{"formula": "CuAlNCl", "sg": "R3m", "xc": "PBE+D3(BJ)", "ρ [g/cm3]": 3.719, "nearest-neighbor distance averaged over all atoms [angstrom]": 2.012, "lattice constant a [angstrom]": 3.407, "unit cell dimension c [angstrom]": 18.65, "average nearest-neighbor distance at the 3-coordinate Cu site [angstrom]": 1.968}
{"formula": "InGaN2", "sg": "#156", "case": "+3% biaxial strain parallel to (0001)", "experimental value": "In0.5Ga0.5N (alloy, wurtzite, P63mc): band gap 1.75 eV (film, 295 K, optical absorption)", "xc": "HSE06@PBE", "computed minimum vertical band gap [eV]": 1.208}
{"formula": "PtPdGeSi", "sg": "#31", "xc": "MACE-MPA-0 (machine-learned potential)", "shear modulus (VRH average) [GPa]": 50.41, "Young's modulus (Voigt–Reuss–Hill average) [GPa]": 135.4}
{"formula": "WMo3C4", "sg": "#25", "case": "+2.4% biaxial strain in (001), no Poisson relaxation", "xc": "rSCAN", "density of states N(E) averaged over approximately E_F ± 0.2 eV [states/eV per atom]": 0.193}
{"formula": "ZrTaVSi6", "sg": "#3", "case": "uniaxial strain ∥ [010]: +0.75%", "xc": "GGA-PBE", "density of states N(E) averaged over approximately E_F ± 0.2 eV [states/eV per atom]": 0.285, "elastic strain energy [meV per atom]": 0.959, "uniaxial stress (tension positive) [GPa]": 2.886}
{"formula": "magnesium monosulfide (MgS)", "sg": "#186", "case": "-2% biaxial strain parallel to (0001)", "xc": "PBE+D3(BJ)", "elastic strain energy [meV per atom]": 5.982, "mean in-plane stress (negative in compression) [GPa]": -2.151}
{"formula": "La2FeScO6", "sg": "#123", "xc": "r²SCAN", "density of states N(E) averaged over approximately E_F ± 0.2 eV [states/eV per atom]": 0.187, "degree of spin polarisation around E_F [%]": 0.84}
{"formula": "Sc6Al2CN", "sg": "#225", "xc": "PET-OMat-S (machine-learned potential)", "bulk modulus [GPa]": 101}